At the MS2 level, TaGe (Immm) shows a density of states within about 0.2 eV of the Fermi level of 0.224 states/eV per atom and a mean Fermi velocity of 4.069 10⁵ m/s.
According to TM, Ca2BiI (P4/mmm) has a density of states within about 0.2 eV of the Fermi level of 0.108 states/eV per atom.
According to r2SCAN, tetragonal scheelite bismuth vanadate (I41/a) (-3% uniaxial strain along [001]) has a mean electron effective mass of 1.14 m_e.
At the r2SCAN+D3(BJ)-ATM level, C9H4Cl3IO (P-1) (at 1.5 GPa) shows a volume of 14 Å³/atom. Measurements on C9H4Cl3IO (P-1) at ambient pressure find a volume of 15.76 Å³/atom (296 K, diffraction).
At the r2SCAN level, LaRu2FeO6 (R3) (+1.2% biaxial strain in the (0001) plane) shows a net magnetic moment of 0.7 μB/atom.
According to SevenNet-l3i5 (machine-learned potential), CdIn8 (I4/mmm) has a volume of 27 Å³/atom.
According to PET-MAD-S 1.6 (machine-learned potential), Al3S4 (Cmmm) (remark: without LO-TO splitting) has a highest zone-center phonon frequency of 458 cm-1.
At the PBEsol level, SrRhH6 (R-3m) shows a volume of 10 Å³/atom.
At the LDA level, Fe6NO (R-3) shows a density of states within about 0.2 eV of the Fermi level of 1.010 states/eV per atom, a spin polarisation near the Fermi level of -22.91 % and a largest spin moment on one atom of 2.600 μB.
According to SCAN, Ti3Co2Si3 (Cmcm) (remark: doubtful: it includes the strain energy of another functional's geometry) has a formation energy of -0.8 eV/atom.
According to r2SCAN, γ-tellurium dioxide (-1% uniaxial strain along [001]) has a hole mass (harmonic mean over directions) of 3.272 m_e, a median energy of the optical transitions of 6.859 eV, an energy relative to the unstrained cell of 0.306 meV/atom and a uniaxial stress, positive in tension of -0.421 GPa.
According to PBEsol, ordered Cs0.5Na0.5Br (P4/nmm) (+0.75% biaxial strain in the (001) plane) (remark: doubtful) has a hole mass (harmonic mean over directions) of 1.286 m_e.
According to MGGAC, KAu2P (I-42d) (+1.5% biaxial strain in the (001) plane) has a hole mass (harmonic mean over directions) of 0.384 m_e.
According to r2SCAN+rVV10, C32H34N2O2S2 (P-1) (remark: doubtful) has a hole mass (harmonic mean over directions) of 5.202 m_e.
According to LDA, ordered CdSn0.5Ge0.5As2 (I-42m) (+3% shear strain between [110] and [001]) has a density of states within about 0.2 eV of the Fermi level of 0.122 states/eV per atom.
At the PET-OMAD-S (machine-learned potential) level, ordered In0.8Al0.1Ga0.1As (Cm) (+2% uniaxial strain along [010], other dimensions held) shows an energy relative to the unstrained cell of 3.254 meV/atom and a uniaxial stress, positive in tension of 1.871 GPa.
At the LDA level, ordered Cu5Al0.5In0.5 (P-62m) shows a volume of 12 Å³/atom.
At the HSE06 level, Mg2Al (P21/m) shows a formation energy of 0.0 eV/atom.
At the r2SCAN level, Cu2SiSe3 (Cm) (Cm order with 56% unlike pairs) shows a volume of 21 Å³/atom.
At the PBEsol level, WIr2Ga (P4/mmm) shows a density of states within about 0.2 eV of the Fermi level of 0.361 states/eV per atom, a mean Fermi velocity of 6.959 10⁵ m/s, a shear modulus (Hill average) of 132.7 GPa, a Young's modulus (Hill average) of 345.4 GPa, an elastic constant C11 of 574.1 GPa and an elastic constant C12 of 134.8 GPa.
At the PBEsol level, WAu2 (P6/mmm) shows a volume of 17 Å³/atom.
At the N12 level, CoCuAl2 (Cmme) shows a volume of 12 Å³/atom.
According to LDA, vanadium(III) oxyfluoride (VOF) (P41212) has a density of states within about 0.4 eV of the Fermi level of 0.675 states/eV per atom, a spin polarisation near the Fermi level of 99.99 % and a largest spin moment on one atom of 2.136 μB.
At the SevenNet-l3i5 (machine-learned potential) level, Ta2O5 (C2/m) (-1.2% uniaxial strain along [100]) (remark: doubtful: it relaxed to a cell whose proportions differ from the given one's by over 8%) shows an energy relative to the unstrained cell of 0.269 meV/atom and a uniaxial stress, positive in tension of -0.381 GPa.
According to PET-OMat-S (machine-learned potential), Ag3Cu3Pt (Cmcm) (+1% biaxial strain in the (100) plane) has a volume of 15 Å³/atom.
At the BLYP level, Cu2HgSnTe4 (Ama2) shows an energy relative to the I-42m order of 11.13 meV/atom.
At the OFR2 level, bismuth nickelate (BiNiO3) (Imma) shows a volume of 11 Å³/atom.
According to GFN1-xTB (tight binding), ordered Si0.5Ge0.4Sn0.1 (Imm2) (at 4 GPa) (remark: doubtful: the gap is so narrow that the bands may be crossed or inverted) has a computed smallest direct gap of 0.057 eV.
According to r2SCAN, MnFe6Ge6 (P6/mmm) has a density of states within about 0.4 eV of the Fermi level of 0.449 states/eV per atom, a spin polarisation near the Fermi level of -21.95 % and a largest spin moment on one atom of 3.943 μB.
According to LDA, Ni2Pd8Ga (C2/m) (spins ferromagnetic) has a density of states within about 0.4 eV of the Fermi level of 1.338 states/eV per atom and a spin polarisation near the Fermi level of -25.68 %.
According to HISS, LiLuRhSb (F-43m) has a computed band gap of 1.0 eV.
According to N12-SX, CdPbF6 (R-3) (at 6 GPa) has a computed band gap of 4.3 eV.